{"formula": "Sn2VMo2S10", "sg": "P-3m1", "xc": "r2SCAN+SOC", "mean density of states in a window of roughly ±0.4 eV centred on EF [states/eV per atom]": 0.401, "largest single-site spin moment (m_max) [μ_B]": 1.383, "largest single-atom μ_orb (magnitude) [μ_B]": 0.025}
{"formula": "TaNb5P6", "sg": "Amm2", "xc": "r2SCAN", "mean density of states in a window of roughly ±0.4 eV centred on EF [states/eV per atom]": 0.287}
{"formula": "lanthanum palladium platinum silicide La₄PdPt₃Si₄", "sg": "#1", "case": "ordered, space group Cm", "xc": "r2SCAN", "mean density of states in a window of roughly ±0.4 eV centred on EF [states/eV per atom]": 0.601, "total-energy difference E − E(ordered C2) [meV/atom]": 0.420}
{"formula": "LuNiO₃ (lutetium nickelate)", "sg": "#62", "case": "shear strain of +2.25% between the [010] and [100] directions", "xc": "HSE06", "mean density of states in a window of roughly ±0.4 eV centred on EF [states/eV per atom]": 0.083, "spin polarisation in the vicinity of the Fermi level [%]": 100, "largest single-site spin moment (m_max) [μ_B]": 1.133, "lab value": "LuNiO3 (Pnma): ordered moment = 1.4 μB (for Ni, the larger of two Ni sites' moments, at 2 K, by neutron diffraction, on a powder)"}